Calculated properties

crystal & space group & case & measured & theory & remark & result \\
\hline
CsHgTlCl$_6$ & P312 & +3% uniaxial strain along [11-20] & - & DFT-HSE06 & doubtful & direction-averaged hole mass m$_h$ (harmonic mean) 7.635 m₀ \\
BaSrZr$_2$O$_6$ & Imm2 & +1% uniaxial strain along [100] & - & AM05 & doubtful & direction-averaged hole mass m$_h$ (harmonic mean) 2.404 m₀ \\
rock-salt zinc(II) oxide & - & -1.5% uniaxial strain along [111] & unstrained ZnO (P63mc): hole mass 0.59 m_e (overall value) & mBJ & doubtful & direction-averaged hole mass m$_h$ (harmonic mean) 0.935 m₀ \\
TCNE & P2$_1$/c & -0.8% biaxial strain in the (010) plane & - & r2SCAN+D3(BJ) & doubtful & direction-averaged hole mass m$_h$ (harmonic mean) 1.964 m₀ \\
magnesium metagermanate & P2$_1$/m & +3% uniaxial strain along [010], other dimensions held & - & rev-vdW-DF2 & - & direction-averaged hole mass m$_h$ (harmonic mean) 3.944 m₀; strain-induced change in total energy 8.736 meV atom⁻¹; uniaxial tensile stress (negative in compression) 7.803 GPa \\
Na$_3$TaSe$_3$Te & Cmc2$_1$ & - & - & DFT-r2SCAN & - & direction-averaged hole mass m$_h$ (harmonic mean) 0.672 m₀ \\
K2PdCu2Cl8 & C2/m & - & - & DFT-HSE06 & doubtful & direction-averaged hole mass m$_h$ (harmonic mean) 1.707 m₀ \\
ordered Zn$_{0.5}$Mg$_{0.5}$Se & Pmc2$_1$ & - & - & DFT-r2SCAN & - & direction-averaged hole mass m$_h$ (harmonic mean) 0.455 m₀ \\
C$_2$HgN$_2$ & I$\bar{4}$2d & +3% shear strain between [110] and [001] & - & EV93 & - & direction-averaged hole mass m$_h$ (harmonic mean) 2.612 m₀ \\
InB$_3$N$_4$ & Amm2 & -0.75% biaxial strain in the (010) plane & - & DFT-r2SCAN & - & direction-averaged hole mass m$_h$ (harmonic mean) 0.579 m₀; strain-induced change in total energy 1.937 meV atom⁻¹; ⟨σ$_∥$⟩ (tension positive) -3.961 GPa \\
Rb$_2$MgGeS$_4$ & I$\bar{4}$2m & - & - & TASK & - & direction-averaged hole mass m$_h$ (harmonic mean) 0.977 m₀ \\
MgAlInSiO$_6$ & R3 & - & - & MVS & - & direction-averaged hole mass m$_h$ (harmonic mean) 2.058 m₀ \\
MgV$_2$O$_5$ & Cmcm & - & - & DFT-r2SCAN & doubtful & direction-averaged hole mass m$_h$ (harmonic mean) 5.492 m₀ \\
RbCl$_2$ & I4/mmm & -1.5% biaxial strain in the (110) plane & - & r2SCAN+D3(BJ) & - & direction-averaged hole mass m$_h$ (harmonic mean) 1.085 m₀; strain-induced change in total energy 1.534 meV atom⁻¹; ⟨σ$_∥$⟩ (tension positive) -0.512 GPa \\
MgZnPbMnO6 & R3 & - & - & DFT (LDA) & - & direction-averaged hole mass m$_h$ (harmonic mean) 5.746 m₀; maximum local spin moment 2.362 μB \\
Rb$_4$CdAs$_2$ & R$\bar{3}$m & on the lattice of K4CdAs2 & - & LAK & - & direction-averaged hole mass m$_h$ (harmonic mean) 1.755 m₀ \\
Zn$_3$Se$_2$Te & P3m1 & - & - & DFT-PBEsol & - & direction-averaged hole mass m$_h$ (harmonic mean) 0.201 m₀ \\
ordered Zr$_{0.75}$Ti$_{0.25}$O$_2$ & P$\bar{4}$3m & at 5 GPa & - & r2SCAN+rVV10 & - & direction-averaged hole mass m$_h$ (harmonic mean) 2.297 m₀ \\
Y$_4$Ag$_4$Se$_3$STe$_4$ & Pm & - & - & r2SCAN+SOC & - & direction-averaged hole mass m$_h$ (harmonic mean) 0.441 m₀ \\
MgCd$_4$Zn$_2$Te$_7$ & Imm2 & - & - & DFT-PBEsol & - & direction-averaged hole mass m$_h$ (harmonic mean) 0.195 m₀ \\
tungsten(IV) selenide & P$\bar{6}$m2 & +5.4% shear strain between [11-20] and [1-100] & WSe2 (single layer, P63/mmc): hole mass 0.54 m_e (monolayer, film, ARPES) & DFT-r2SCAN & - & direction-averaged hole mass m$_h$ (harmonic mean) 0.932 m₀ \\
Si$_2$GeC$_3$ & Cm & +1.6% biaxial strain in the (100) plane, other dimensions held & - & DFT-r2SCAN & - & direction-averaged hole mass m$_h$ (harmonic mean) 0.595 m₀; ⟨σ$_∥$⟩ (tension positive) 8.772 GPa \\
MgSnS$_3$ & R$\bar{3}$ & - & - & BEEF-vdW & - & direction-averaged hole mass m$_h$ (harmonic mean) 0.845 m₀ \\
NaCP & Cm & at 0.5 GPa & - & DFT-HSE06 & doubtful & direction-averaged hole mass m$_h$ (harmonic mean) 1.700 m₀ \\